chalcopyrite AgAlS₂, Li substituting for Al, substituted fraction x = 1/10 by DFT (r2SCAN) -> theoretical widest gap near the Fermi level 2.486 eV, theoretical gap between filled and empty levels 0.000 eV [experimental value: undoped AgAlS2 (I-42d): band gap 3.19 eV (single crystal, 300 K, thermoreflectance)]
Mo₂WPt₆CuNi₂ (space group Cmmm, No. 65) by DFT (PBEsol) -> density of states within about 0.4 eV of the Fermi level 0.964 states/eV per atom, energy of mixing from Mo2WPt6Cu3 and Mo2WPt6Ni3 in the Cmmm structure 7.134 meV/atom
TiMnTe₄ (space group P-3m1, No. 164), neutral Ti on the Te site (next to 3 Mn), relative to the pure elements, supercell of 24 atoms by DFT (r2SCAN) (remark: doubtful: it includes the strain energy of another functional's geometry) -> defect formation energy 1.05 eV
(10-10)-oriented W₅Mo₃ surface (space group R32, No. 155), film thickness 10.2 Å by optB88-vdW -> theoretical band gap 0.00 eV
Ti₃HfCN₃ (space group Amm2, No. 38) by DFT (r2SCAN) -> density of states within about 0.4 eV of the Fermi level 0.352 states/eV per atom
Sc10Ga3As3 (space group P-62m) by DFT (PBEsol) -> density of states within about 0.4 eV of the Fermi level 0.757 states/eV per atom
Nb₂WAlC₂ (space group P6₃mc, No. 186), neutral Al on the W site, 48 atoms per supercell by OFR2 -> density of states within about 0.4 eV of the Fermi level 0.364 states/eV per atom
zircon-type LuVO₄ (space group I4₁/amd, No. 141), P substituting for O, P doping level: 12.5% by DFT (PBEsol) -> net spin moment of the cell 1 μB, largest spin moment on one atom 0.351 μB
(010)-oriented GaAlAsSb surface (space group Cm, No. 8), film thickness 5.3 Å by HSE03 (remark: doubtful: it includes the strain energy of another functional's geometry) -> surface energy 0.18 J/m²
Bi₃Te₂Se₂ (space group C2/m, No. 12) by DFT (r2SCAN) -> energy of formation -0.27 eV per atom
(001)-oriented PdAu₃Sn₆ surface (space group P2₁/c, No. 14), film thickness 4.8 Å by DFT (PBEsol) -> work function 4.44 eV
(0001)-oriented Co₂GaGe₂ surface (space group P-3m1, No. 164), film thickness 9.4 Å by r2SCAN+rVV10 -> work function 4.79 eV
Rb2TiBrCl5 (space group I4mm) by DFT (PBEsol) -> theoretical band gap 1.76 eV
(11-20)-oriented AuSb surface (space group R-3m, No. 166), film thickness 4.1 Å by rev-vdW-DF2 (remark: doubtful: it includes the strain energy of another functional's geometry) -> surface energy 0.61 J/m²
Ti₂Pd₂In, (100) surface slab, around 11 Å in thickness, indices relative to the ordered structure's axes, outermost Pd exchanged for Ag by DFT (PBEsol) (remark: doubtful: the cells may be in different spin or electronic states, so their differences needn't come from the stated change) -> net moment 0.22 μB per atom
InGaAl₄Se₆ (space group Cm, No. 8) by HSE06+D3 -> volume 26.4 Å³ per atom
Au₅Cu₇ (space group C2/m, No. 12), neutral Cu vacancy (site 3 of 4), 36-atom supercell, Cu-rich conditions by DFT (PBEsol) -> defect formation energy 0.97 eV
(11-20)-oriented FeCo₄Ni surface (space group P3m1, No. 156), film thickness 7.4 Å by HSE12 (remark: doubtful: the cells may differ in a second way, such as a distortion that only some of them made, so their differences needn't come from the stated change) -> density of states within about 0.2 eV of the Fermi level 0.134 states/eV per atom, spin polarisation near the Fermi level 75.51 %
normal spinel MgAl₂O₄, Ge substituting for Al, substituted fraction x = 1/16 by hybrid DFT (HSE06) -> theoretical widest gap near the Fermi level 4.247 eV, theoretical gap between filled and empty levels 1.184 eV, net spin moment of the cell 1 μB, largest spin moment on one atom 0.297 μB
(001)-oriented Au₂Cu₃Al₂ surface (space group C2/m, No. 12), film thickness 6.3 Å by hybrid DFT (HSE06) -> theoretical band gap 0.00 eV
Tl2PbZrS4 (space group C2/c), neutral Li interstitial, 32-atom cell, from the pure elements by hybrid DFT (HSE06) (remark: doubtful: it includes the strain energy of another functional's geometry) -> defect formation energy 0.22 eV
(11-20)-oriented CoCu₆Al surface (space group R-3m, No. 166), film thickness 10.1 Å by hybrid DFT (HSE06) (remark: doubtful) -> work function 4.64 eV
Sc₆P₂As₃Sb (space group C2/m, No. 12) by DFT (PBEsol) -> volume 20.0 Å³ per atom
Ag₈Al₃Ga₃ (space group Pm, No. 6) by DFT (r2SCAN) -> energy of formation 0.01 eV per atom